When B-α CsI$_{3}$Sn (-1.6% uniaxial deformation along [001]) is calculated with r2SCAN, the calculated band gap is 0.40 eV.
When cubic perovskite O$_{3}$PbTi is calculated with r2SCAN+SOC, the calculated band gap is 1.91 eV.
When orthorhombic CuIInP (I2$_{1}$2$_{1}$2$_{1}$) is calculated with HSE06 (remark: doubtful: the step to a band edge, which was taken from another method's bands, may not hold here), the calculated band gap is 1.06 eV.
We ran PBE+D3 on trigonal AlInPSb (P3m1) and found that its calculated band gap is 0.00 eV.
When CsPbClBr2 (P4/mmm) is calculated with PBE+D3(BJ), the calculated band gap is 1.53 eV. Experimentally, CsPbClBr2 (alloy, Pnma) has a band gap of 2.59 eV.
We ran PBE0 on tetragonal AlInSb$_{2}$ (P$\bar{4}$m2) (+1.6% uniaxial deformation along [001]) and found that its calculated band gap is 1.88 eV.
We ran HSE06@PBE on trigonal CdMg$_{2}$O$_{4}$Zn (P3m1) (+3.6% (11$\bar{2}$0) biaxial strain, out-of-plane dimension fixed) and found that its calculated band gap is 2.01 eV.
We ran PBE0 on monoclinic As$_{2}$FePdSe$_{2}$ (P2$_{1}$) (at a pressure of 7.5 GPa) and found that its calculated band gap is 1.74 eV.
We ran HSE06 on tetragonal O$_{6}$PbSrTi$_{2}$ (P4/mmm) (+2.4% (001) biaxial strain, out-of-plane dimension fixed) and found that its calculated band gap is 3.16 eV. Measurements on Pb0.5Sr0.5TiO3 (alloy) find an optical gap of 3.55 eV (film).
When orthorhombic Ge$_{2}$SiSn$_{3}$ (Imm2) (+2% (001) biaxial strain, out-of-plane dimension fixed) is calculated with PBEsol, the calculated band gap is 0.00 eV.
When A-type La$_{2}$O$_{3}$ is calculated with B3LYP, the calculated band gap is 5.76 eV. Experiment gives it a band gap of 5.4 eV (single crystal, optical absorption edge).
When BaCaZr2O6 (Fm-3m) is calculated with PBE0@PBE, the calculated band gap is 5.84 eV.
When trigonal Cu$_{3}$NbTi$_{2}$ (P3m1) (at a pressure of 15 GPa) is calculated with RPBE, the calculated band gap is 0.00 eV.
We ran PBEsol on cubic Au$_{3}$Ge (Fm$\bar{3}$m) (at a pressure of 5 GPa) and found that its calculated band gap is 0.00 eV.
When rhombohedral Co$_{2}$NiRuSi$_{8}$ (R3m) (-4.5% uniaxial deformation along [11$\bar{2}$0]) is calculated with r2SCAN, the calculated band gap is 0.00 eV.
When 1T-CrS$_{2}$ is calculated with PBEsol, the calculated band gap is 0.00 eV.
When tetragonal GeHf$_{2}$S$_{2}$Si (P$\bar{4}$m2) is calculated with PBEsol, the calculated band gap is 0.00 eV.
We ran HSE03 on Cu2InAlO4 (P-3m1) (+2.4% uniaxial strain along [1-100]) and found that its calculated band gap is 1.71 eV.
We ran PBEsol on monoclinic Ge$_{4}$IrPt$_{3}$ (Pm) and found that its calculated band gap is 0.00 eV.
We ran HSE06@PBE on trigonal MoSeTe$_{3}$W (P3m1) ((0001) plane strained biaxially by -1%) and found that its calculated band gap is 1.09 eV.
We ran PBEsol on cubic SiTi$_{2}$ (Fd$\bar{3}$m) and found that its calculated band gap is 0.00 eV.
We ran HSEsol on a sheet of Bi2Sb4Te9 and found that its calculated band gap is 1.12 eV.
We ran PBE on orthorhombic Mo$_{2}$Si$_{6}$W (C222) ((001) plane strained biaxially by -3%) (remark: doubtful: the gap is so narrow that the bands may be crossed or inverted) and found that its calculated band gap is 0.08 eV.
We ran HSE06 on orthorhombic Na$_{5}$RbS$_{6}$ (Amm2) ((010) plane strained biaxially by +3%) and found that its calculated band gap is 1.91 eV.